Computed values

Compound  Symmetry  Case  measured  Theory  Remark  Result
BaH$_{2}$O$_{7}$Cl$_{2}$  C2/c, no. 15  P$_\text{O}$ (site 4 of 4), 1/14 substitution  -  LDA  doubtful  theoretical widest band gap in the vicinity of the Fermi level 2.041 eV
NaGeP  P3m1  neutral Ge vacancy, 72-atom cell  -  PBEsol  -  theoretical widest band gap in the vicinity of the Fermi level 0.504 eV; theoretical gap between the highest occupied and lowest unoccupied levels 0.000 eV
Ag$_{2}$Ga$_{2}$S$_{3}$Te  C2, no. 5  As$_\text{S}$ (site 1 of 2), 1/12 substitution  -  DD-r²SCANH  doubtful  theoretical widest band gap in the vicinity of the Fermi level 0.908 eV; net μ$_{spin}$ per cell 1 μ_B
wolframite-type magnesium tungsten oxide  -  -  band gap 4.06 eV (wolframite, direct, optical absorption)  r²SCAN+D3(BJ)  -  theoretical widest band gap in the vicinity of the Fermi level 3.810 eV; theoretical gap between the highest occupied and lowest unoccupied levels 3.810 eV
MgZn$_{7}$SSe$_{7}$  Cm, no. 8  -  -  HSE06  -  theoretical widest band gap in the vicinity of the Fermi level 2.708 eV; theoretical gap between the highest occupied and lowest unoccupied levels 2.708 eV
Pb$_{7}$S$_{2}$Te$_{5}$  P$\bar{1}$, no. 2  -  -  HSE06  -  theoretical widest band gap in the vicinity of the Fermi level 1.019 eV; theoretical gap between the highest occupied and lowest unoccupied levels 1.019 eV
YScInN3  Pmmn  -  -  r²SCAN  -  theoretical widest band gap in the vicinity of the Fermi level 1.630 eV; theoretical gap between the highest occupied and lowest unoccupied levels 1.630 eV
rhombohedral aluminium carbide  R$\bar{3}$m, no. 166  Na$_\text{Al}$ (1-fold site), with 2.78% sodium  undoped Al4C3 (R-3m): band gap 2.3 eV (single crystal, optical absorption)  r²SCAN  doubtful: the moment doesn't fit the electron count, so bands are partly filled on this k-mesh  theoretical widest band gap in the vicinity of the Fermi level 1.479 eV; theoretical gap between the highest occupied and lowest unoccupied levels 0.000 eV
yttrium trifluoride  P$\bar{3}$c1, no. 165  Ca$_\text{Y}$, 1/6 substitution  -  ωB97X  -  theoretical widest band gap in the vicinity of the Fermi level 10.64 eV; theoretical gap between the highest occupied and lowest unoccupied levels 4.473 eV; net μ$_{spin}$ per cell 1 μ_B; maximum local spin moment 0.284 μ_B
monocalcium aluminate  P2$_{1}$/m, no. 11  -  -  RS-DDH  -  theoretical widest band gap in the vicinity of the Fermi level 8.094 eV; theoretical gap between the highest occupied and lowest unoccupied levels 8.094 eV
copper(II) tantalate  Imm2, no. 44  Ti$_\text{Ta}$, 1/8 substitution  undoped CuTa2O6 (phase not stated): band gap 2.4 eV  PBEsol  doubtful  theoretical widest band gap in the vicinity of the Fermi level 1.682 eV
vanadyl difluoride  P1, no. 1  Sc$_\text{V}$ (site 4 of 4), 1/12 substitution  -  HISS  -  theoretical widest band gap in the vicinity of the Fermi level 2.518 eV; theoretical gap between the highest occupied and lowest unoccupied levels 2.518 eV; net μ$_{spin}$ per cell 10 μ_B; maximum local spin moment 1.560 μ_B
K$_{2}$LaO$_{6}$I  Fm$\bar{3}$m, no. 225  N$_\text{O}$, with 4.17% nitrogen  -  HSE06  doubtful: the cells may be in different spin or electronic states, so their differences needn't come from the stated change  theoretical widest band gap in the vicinity of the Fermi level 2.294 eV; theoretical gap between the highest occupied and lowest unoccupied levels 2.294 eV
KTlCl2  R-3m  neutral K vacancy, 28-atom cell  -  r²SCAN+rVV10  -  theoretical widest band gap in the vicinity of the Fermi level 3.931 eV; theoretical gap between the highest occupied and lowest unoccupied levels 0.000 eV
In$_{2}$SiO$_{5}$  P$\bar{1}$, no. 2  Ga$_\text{In}$ (site 4 of 4), 1/8 substitution  -  PBEsol  -  theoretical widest band gap in the vicinity of the Fermi level 2.429 eV; theoretical gap between the highest occupied and lowest unoccupied levels 2.429 eV
NiTi$_{2}$O$_{5}$  Cmcm, no. 63  P$_\text{O}$ (next to 1 Ni and 3 Ti), 1/30 substitution  -  B3PW91  -  theoretical widest band gap in the vicinity of the Fermi level 2.293 eV; theoretical gap between the highest occupied and lowest unoccupied levels 2.293 eV; net μ$_{spin}$ per cell 11 μ_B; maximum local spin moment 1.690 μ_B